Calculated properties

Crystal	Space group	Functional	Remark	Mean atomic volume [Å³ per atom]	measured
MoRu4Ni3	Pmm2	vdW-DF2	-	14	-
TaTiNb5V5	P2/m	optPBE-vdW	-	16	-
Lu6PS4	Cmcm	HSE06	-	20	-
InGa3V4O16	C2	PET-MAD-S 1.6+D3(BJ) (machine-learned potential)	-	10	-
UMoB4	Cmmm	LDA	doubtful	10	-
tristrontium aluminate	I4/mmm	MACE-MPA-0 (machine-learned potential)	-	13	-
Mg3Zr4	I4/mmm	EAM (force field)	-	22	-
CuAgIn12Bi2	I4/mmm	PBEsol	-	25	-
LaRuPbSi	P21/m	r²SCAN	-	22	-
W2Sn2Te5S3	P1	rVV10	-	28	-
Y5Sc4In4	I4/m	PBEsol	-	26	-
ScCo2Mg	Cmcm	MACE-MPA-0 (machine-learned potential)	-	15	-
VCoNi	Imm2	MACE-MPA-0 (machine-learned potential)	-	11	-
BeZnCuGaSe4	I-4	PBEsol	-	21	-
HfPdAgIn	F-43m	r2SCAN+rVV10	-	18	-
BaZrF6	Cmme	vdW-DF-cx	doubtful: it relaxed to a cell whose proportions differ from the given one's by over 8%	14	volume 15.02 Å³/atom (293 K, diffraction)
Mo3As	Pm-3n	rSCAN	-	15	-
Cd8Zn2S2Te5Se3	C2	PET-MAD-S 1.6 (machine-learned potential)	-	30	-
NbRh	Pmma	PBEsol	-	15	NbRh (P4/mmm): volume 15.38 Å³/atom (diffraction)
MgHfNiZn	F-43m	r²SCAN	-	16	-
Ta3Nb2Fe	Cmmm	MACE-MPA-0 (machine-learned potential)	-	17	-
Cd5HgS3Te3	Cm	PET-OMAD-S (machine-learned potential)	-	29	-
Pd7CuAu	Cm	r2SCAN+SOC	-	15	-
TaNi4Ga	C2/m	r²SCAN	-	12	-
Pd6Cu2Ge	C2/m	r²SCAN	-	14	-
Mn2Fe3Al3	Immm	MACE-MPA-0 (machine-learned potential)	-	12	-
ScPd6Pb2	P-62m	PBEsol	-	17	-
GeSiO4	Cmmm	LDA	-	8	-
FePt4Pd	P4/mmm	r²SCAN	doubtful	15	-
cadmium orthostannate	C2/m	r²SCAN	-	13	Cd2SnO4 (Pbam): volume 12.51 Å³/atom (diffraction)
La6PtZn5	Cmmm	SevenNet-0 (machine-learned potential)	-	26	-
Ga2AlTe4	I-42m	PET-OMAD-S (machine-learned potential)	-	31	-